Computed values

TlAgSe [Pnma], biaxially strained by -0.8% in the (010) plane by DFT-PBEsol => mean atomic volume 23.2 Å^3/atom [observed: unstrained TlAgSe (Pnma): volume 25.11 Å³/atom (diffraction)]
AuFeMnC [P2/m] by PET-OMat-S (machine-learned potential) => vt (polycrystal) 2.394 km s⁻¹, Debye temperature from elastic constants 351.3 K
GaK4Br5 [I4], biaxially strained by +1% in the (001) plane by WC => strain energy Es 0.880 meV atom⁻¹, mean in-plane stress σ∥ (positive = tensile) 0.387 GPa
GaBaSi [P-6m2] by GAM => calculated bandgap 0.00 eV
GaGe2P [I-42d] by r2SCAN+SOC (remark: doubtful: it includes the strain energy of another functional's geometry) => ΔHf -0.07 eV/atom
AuInSn2 [P4/mmm] by DFT-HSE06 => bulk modulus B 55 GPa
CoCdOS [P4/nmm] by DFT-PBEsol => net magnetization 0.22 Bohr magnetons per atom
SnCdCa [P6_3mc] by DFT-PBEsol (remark: without LO-TO splitting) => ω_max(Γ) 201 cm^-1
RbAg2YCl6 [R-3] by SevenNet-l3i5 (machine-learned potential) => lowest zone-center optical phonon frequency (negative if imaginary) 27.61 cm^-1
CuNi2Ru [P-6m2], -1.5% uniaxial strain parallel to [1-100] by DFT-r2SCAN => average Poisson strain 0.503 %
Bi2Sr2Ba [P-3m1], same cell size and shape as BaSr2Sb2 by LDA+SOC (remark: doubtful: the gap is so narrow that the bands may be crossed or inverted) => calculated bandgap 0.11 eV
Sr2H4SeS3 [Cm], -3% uniaxial strain parallel to [001] by rVV10 (remark: without LO-TO splitting) => ω_max(Γ) 2576 cm^-1
CdGeN2 [R-3m] by DFT-PBEsol => C44 -14.46 GPa
Bi2Te2Se [Immm] by DFT-r2SCAN => mean atomic volume 34.7 Å^3/atom
Al3PAsSb [Cm] by DFT-HSE06 => calculated direct band gap 1.487 eV
Sn3HgPb2Se6 [C2/m] by DFT-PBEsol => mean atomic volume 26.6 Å^3/atom
Ga2ScZr6N3 [C2/m] by MACE-MPA-0 (machine-learned potential) (remark: without LO-TO splitting) => ω_max(Γ) 472 cm^-1
Ba2GaVO6 [Fm-3m] by DFT-PBEsol (remark: without LO-TO splitting) => ω_max(Γ) 723 cm^-1
CaICl [C2/m] by vdW-DF3-opt1 => calculated bandgap 3.83 eV
InBaN [P4/nmm] by WC => bulk modulus B 54 GPa
Au3Na2KSbAs [R3m] by WC => mean atomic volume 24.8 Å^3/atom
MgZrPdZn [F-43m] by OFR2 => mean density of states in a window of roughly ±0.2 eV centred on EF 0.495 states/eV per atom, average vF 4.007 10⁵ m/s
SnInNi2 [Cmcm] by DFT-HSE06 (remark: doubtful: it includes the strain energy of another functional's geometry) => ΔHf -0.17 eV/atom
LaSeF [P-6m2] by DFT (LDA) => ΔHf -3.13 eV/atom